Simulation summary

[r2SCAN+U] Cs5Ni2Au3O10 (P1, no. 1): V/N = 24.6 Å^3/atom
[GGA-PBE] Mg(CN)2 (P-43m): V/N = 24.2 Å^3/atom
[r2SCAN+rVV10] Nb2O5 (C2/m): V/N = 13.0 Å^3/atom; vs lab value: volume 14.64 Å³/atom (diffraction)
[r²SCAN] Eu3Pd4Si4 (Immm, no. 71): V/N = 19.9 Å^3/atom
[r²SCAN] Fe3RhO6 (R3, no. 146): V/N = 10.2 Å^3/atom
[r²SCAN] Lu5IrPb2 (Cmcm, no. 63): V/N = 25.3 Å^3/atom
[GGA-PBE] BaMnSbF (P4/nmm, no. 129): V/N = 24.5 Å^3/atom
[r2SCAN+U] Cs2FeO(PO4) (Ama2, no. 40): V/N = 19.3 Å^3/atom
[r2SCAN+rVV10] LiAgCl2 (P63mc, no. 186): V/N = 18.8 Å^3/atom
[r²SCAN] Na2NiP2 (Cmcm, no. 63): V/N = 19.2 Å^3/atom
[r²SCAN] BaSc2OF6 (P4/mbm, no. 127): V/N = 14.3 Å^3/atom
[r²SCAN] Ac2PdGe (Fm-3m, no. 225): V/N = 28.7 Å^3/atom
[r2SCAN+D4] PI3Cl6 (P1, no. 1): V/N = 34.8 Å^3/atom
[r²SCAN] MnRhSb (P4/nmm, no. 129): V/N = 18.4 Å^3/atom; vs lab value: MnRhSb (F-43m): volume 19.34 Å³/atom (diffraction)
[optB86b-vdW] double perovskite Cs2AgInBr6: V/N = 33.3 Å^3/atom
[r²SCAN] BeB4ON4 (R3m, no. 160): V/N = 6.1 Å^3/atom
[r2SCAN+U] LiBe2MoO4 (R-3m, no. 166): V/N = 8.9 Å^3/atom
[r²SCAN] YOsGa2 (Cmcm, no. 63): V/N = 18.4 Å^3/atom
[GGA-PBE] CdCrO4 (Cmcm, no. 63): V/N = 15.1 Å^3/atom; vs lab value: volume 14.29 Å³/atom (diffraction)
[r²SCAN] VCo3B6 (Amm2, no. 38): V/N = 7.6 Å^3/atom
[r²SCAN] KIr2SbAs (P4/nmm, no. 129): V/N = 23.6 Å^3/atom
[r2SCAN+rVV10] CoF2 (Fm-3m): V/N = 10.1 Å^3/atom; vs lab value: CoF2 (P42/mnm): volume 11.68 Å³/atom (293 K, diffraction)
[r2SCAN+rVV10] TlTaCl6 (F-43m, no. 216): V/N = 29.2 Å^3/atom
[r2SCAN+rVV10] Rb2TcI6 (Fm-3m, no. 225): V/N = 39.6 Å^3/atom
[r2SCAN+U] Ni4MnO8 (P1, no. 1): V/N = 10.2 Å^3/atom
[r²SCAN] GdScPt2 (Pnma, no. 62): V/N = 20.7 Å^3/atom
[r2SCAN+rVV10] VTcI6 (P21/m, no. 11): V/N = 35.0 Å^3/atom
[r²SCAN] Sr2Ag3Bi3S8 (R-3m): V/N = 23.8 Å^3/atom
[r²SCAN] KCaGa2Sn2 (P63/mmc, no. 194): V/N = 29.0 Å^3/atom
[r2SCAN+U+rVV10] Rb2FeCl4 (Fmmm, no. 69): V/N = 28.0 Å^3/atom
[r2SCAN+rVV10] KAu3Te2 (P-3m1, no. 164): V/N = 31.2 Å^3/atom
[r2SCAN+U] MnHfTa2O6 (Imm2, no. 44): V/N = 12.0 Å^3/atom